Simulation summary

ZnAgPt2 (space group No. 47) (+2% (100) biaxial strain) was studied in r²SCAN, where its mean atomic volume equals 16 Å3/atom.
In the lab, unstrained Ag2Te (P21/c) shows a volume of 22.61 Å³/atom (diffraction). Within r²SCAN, monoclinic silver telluride (-0.75% (001) biaxial strain) is found to have a mean atomic volume of 23 Å3/atom.